Calculated properties

According to r2SCAN, cubic AlPd4 [P213] has a K0 of 177 GPa.
At the HSE06 level, monoclinic BaIn2P2 [P21/m] shows a computed smallest direct gap of 0.95 eV.
According to r²SCAN+rVV10, for the best-conducting or the mean polarisation, monoclinic C3Nb2Zr2 [C2/m] (remark: above a zero of ε1 at 1.04 eV that is too damped to count) has an energy of the lowest-lying plasmon mode for the most conducting or the mean polarization of 20.97 eV.
At the r2SCAN level, monoclinic HfO4V [P2/c] (remark: the magnetic order is undecided) shows a net magnetization of 0.00 μB per atom.
At the r2SCAN level, CaMn2As2 [P-3m1] shows a formation energy per atom of -0.92 eV per atom.
According to r2SCAN, La3CS2 [C2/m] has a volumetric mass density of 5.62 g cm⁻³, an energy above the lowest-energy combination of other phases of 9 meV per atom, a cohesion energy of 5.95 eV per atom and a DOS at EF of 0.31 per eV per atom.
At the r2SCAN level, orthorhombic LuP3Zn3 [Cmcm] (no spin) shows a computed smallest direct gap of 1.60 eV.
According to r2SCAN, MgCdTe2 [I-42d] has an average volume per atom of 34.5 Å3/atom.
At the r²SCANh level, triclinic Mg4N4Ti [P-1] (remark: without LO-TO splitting) shows a highest-frequency Γ mode without LO–TO splitting of 804 cm-1.
At the r2SCAN level, MoSi2-type Zr2Pd [I4/mmm] shows a net magnetization of 0.00 μB per atom.
At the r2SCAN level, BaAg4Al6 [P-6m2] shows a lowest principal value of ρe-ph at 300 K from r2SCAN with any correction for spin-orbit interaction of 12.53 μΩ cm.
At the r2SCAN level, beta-AsPd2 shows an average volume per atom of 15.6 Å3/atom. Measurements on AsPd2 (Cmc21) find a volume of 14.98 Å³/atom (diffraction).